DFT-PBEsol predicts that trigonal Zn$_2$SiO$_4$ in P-3m1 has an E$_f$ of -1.96 eV/atom. In experiments on Zn2SiO4 (R-3), the formation enthalpy is -1643 kJ/mol (298 K, Kubaschewski's thermochemical tables).
DFT (LDA) predicts that Ca2BaTe3 in P-3m1 (on the lattice of Ca2PbTe3) has a calculated lowest direct band-gap energy E$_{dir}$ of 1.734 eV.
DFT-r2SCAN predicts that tetragonal AgCuIn$_2$Se$_4$ in I-4 (shear strain of +1.5% between the [001] and [100] directions) has a total energy per atom referenced to zero strain of 0.463 meV atom⁻¹ and a shear stress of 0.379 GPa.
AM05 gives tetragonal MgAg$_2$PbS$_4$ in P-42m an average DOS within approximately ±0.2 eV of the Fermi level of 0.283 states/eV per atom.
DFT-PBEsol predicts that trigonal In$_6$As$_5$N in P31m ((10-10) plane strained biaxially by +0.5%) has a total energy per atom referenced to zero strain of 0.398 meV atom⁻¹ and a ⟨σ$_∥$⟩ (tension positive) of 0.531 GPa.
SOGGA predicts that Ti2CuAl3 in P2/m has a calculated E$_g$ of 0.00 eV.
Stillinger-Weber (force field) predicts that Cd₃SeSTe in No. 20 has a bulk modulus B of 50 GPa.
DFT-HSE06 gives orthorhombic Cs$_2$Sn$_2$Br$_4$ClI in Amm2 an electron effective mass of 0.19 mₑ.
DFT-PBEsol predicts that monoclinic Li$_2$B$_2$STe$_2$Se in C2 (remark: without LO-TO splitting) has a maximum zone-center phonon frequency (no LO-TO splitting) of 635 1/cm.
PET-OMat-S (machine-learned potential) predicts that triclinic Mg$_2$Zn$_3$CdSe$_6$ in P1 has a bulk modulus B of 49 GPa.
r2SCAN+SOC predicts that β-WB in Cmcm (ε_[001] = +1%, uniaxial) has a calculated E$_g$ of 0.00 eV. When unstrained WB (β, orthorhombic Bf CrB-type, Cmcm) is measured, the band gap is 0 eV (metallic, no gap).
DFT-HSE06 gives tetragonal Al$_3$N$_2$Sb in I-4m2 a calculated E$_g$ of 0.00 eV.
vdW-DF-C09 gives cubic CH$_4$ in I-43m (under 0.5 GPa) a volume per atom of 8.1 Å^3/atom.
DFT-r2SCAN gives Ca4PSbO in I4mm an E$_f$ of -1.88 eV/atom.
DFT-PBEsol gives tetragonal LiYF$_4$ in P4/mmm (remark: doubtful) an electron effective mass of 1.07 mₑ.
DFT (LDA) predicts that orthorhombic Cs$_4$Ag$_2$TaNbSe$_8$ in F222 (remark: doubtful: it includes the strain energy of another functional's geometry) has an E$_f$ of -0.94 eV/atom.
DFT-HSE06 predicts that hexagonal Mg$_2$RuGa in P6$_3$/mmc (remark: doubtful: it includes the strain energy of another functional's geometry) has an E$_f$ of -0.24 eV/atom.
vdW-DF-cx predicts that cubic CuSn$_2$ in Fm-3m has a volume per atom of 22.0 Å^3/atom.
EAM (force field) gives monoclinic Ta$_2$FeMo$_2$Ni in C2/m a Hill shear modulus of 69.67 GPa, an E$_{VRH}$ of 185.9 GPa, a Γ-point frequency of the computational cell's topmost phonon branch of 370.8 1/cm, a mixing enthalpy with respect to R-3m Ta$_2$Fe$_3$Ni and R-3m Ta$_2$Mo$_3$Ni of 9.873 meV atom⁻¹, a VRH Poisson's ratio of 0.335 and a polycrystalline longitudinal sound velocity of 4.795 km/s.
AM05 gives HfPt2 in Cmcm an average DOS within approximately ±0.2 eV of the Fermi level of 0.643 states/eV per atom.
DFT (LDA) gives rhombohedral CdPb$_3$Se$_3$Te in R3m a lowest ω$_{opt}$(Γ) (< 0 if imaginary) of 34.70 1/cm.
DFT-PBEsol gives tetragonal W$_2$IrNi in P4/mmm a second-order elastic constant C$_{13}$ of 236.8 GPa, a second-order elastic constant C$_{33}$ of 503.2 GPa, a second-order elastic constant C$_{44}$ of 197.8 GPa, a direction-averaged Drude plasma frequency of 5.870 eV, a basal-plane Drude plasma energy ħω_p of 6.390 eV and a Drude plasma energy ħω_p along the c axis of 4.657 eV.
DFT-r2SCAN predicts that monoclinic BaAs$_2$P in C2/m has a bulk modulus B of 42 GPa.
HISS+SOC predicts that hexagonal TiGe in P6$_3$/mmc has an average DOS within approximately ±0.2 eV of the Fermi level of 0.135 states/eV per atom.
DFT-r2SCAN gives Ti2W3 in R-3m (+3% biaxial strain in the (0001) plane) an average DOS within approximately ±0.2 eV of the Fermi level of 1.098 states/eV per atom, a total energy per atom referenced to zero strain of 25.71 meV atom⁻¹ and a ⟨σ$_∥$⟩ (tension positive) of 8.253 GPa.
SG4 gives La2ZnCu in Amm2 a volume per atom of 24.4 Å^3/atom.
MACE-MPA-0 (machine-learned potential) gives tetragonal CuPt in P4/mmm a lowest ω$_{opt}$(Γ) (< 0 if imaginary) of 148.0 1/cm.
DFT-r2SCAN predicts that trigonal AlGeP in P3m1 (remark: without LO-TO splitting) has a maximum zone-center phonon frequency (no LO-TO splitting) of 440 1/cm.
PET-OMAD-S (machine-learned potential) gives tetragonal ordered Si$_{0.125}$Ge$_{0.875}$ in P-4m2 (ε_[110] = -3%, uniaxial) a lowest ω$_{opt}$(Γ) (< 0 if imaginary) of 65.41 1/cm.
r2SCAN+rVV10 gives tetragonal Nb$_2$NiSi$_2$ in P4/mbm an E$_f$ of -0.57 eV/atom.
DFT-PBEsol gives Au₂MgSiTe₄ in No. 82 a lowest ω$_{opt}$(Γ) (< 0 if imaginary) of 16.82 1/cm.
DFT-r2SCAN gives monoclinic ordered La$_3$As$_{1.5}$P$_{0.5}$ in Cm (ε_[100] = +0.5%, uniaxial) a lowest ω$_{opt}$(Γ) (< 0 if imaginary) of 59.75 1/cm.